Formula	Symmetry	System	Theory	Remark	Result	expt.
alpha-GeTe	R3m	at 1.5 GPa	PBEsol	-	single-crystal elastic constant C33 70.50 GPa; single-crystal elastic constant C44 53.08 GPa; Poisson's ratio (Voigt–Reuss–Hill average) 0.204; longitudinal wave velocity of the polycrystalline aggregate 4.005 km s⁻¹; vt (polycrystal) 2.442 km s⁻¹; Debye characteristic temperature from elastic data 273.2 K	GeTe (R3m) at ambient pressure: Poisson's ratio 0.27 (resonant ultrasound spectroscopy at room temperature), longitudinal speed of sound 2.98 km/s (polycrystal, 300 K, resonant ultrasound), transverse speed of sound 1.74 km/s (polycrystal, 300 K, resonant ultrasound); GeTe (trigonal, distorted NaCl, R3m) at ambient pressure: Debye temperature 205 K (calorimetric, 3-D Debye fit to heat capacity, 50 K to room temperature)
rutile-type osmium dioxide	-	(110) plane strained biaxially by -1.5%	PBE	-	electronic DOS in a window of about ±0.2 eV centered on the Fermi energy 0.520 states/eV per atom; energy difference ΔE with respect to the unstrained lattice 12.21 meV atom⁻¹; half-trace of the in-plane stress tensor (compression negative) -11.75 GPa	-
zinc-blende beryllium selenide	-	+1.5% uniaxial strain parallel to [111]	r²SCAN	-	energy difference ΔE with respect to the unstrained lattice 1.869 meV atom⁻¹; uniaxial normal stress (compression negative) 2.379 GPa	-
rhombohedral B2PSb	R3m	+3% biaxial strain in (0001), no Poisson relaxation	PBEsol	-	energy difference ΔE with respect to the unstrained lattice 25.43 meV atom⁻¹; half-trace of the in-plane stress tensor (compression negative) 8.700 GPa	-
tetragonal YScIn2N4	P4mm	-	SCAN	-	harmonic average of the effective mass of holes over crystal directions 0.733 m_e	-
tetragonal Nb3Al5	P4/mmm	-	PBEsol	without LO-TO splitting	highest-frequency Γ mode without LO–TO splitting 332 cm⁻¹	-
BeZnS2	P3m1	-	PBEsol	without LO-TO splitting	highest-frequency Γ mode without LO–TO splitting 565 cm⁻¹	-
tetragonal SrCd2Si2	I4/mmm	-	PET-OMAD-S (machine-learned potential)	without LO-TO splitting	highest-frequency Γ mode without LO–TO splitting 422 cm⁻¹	-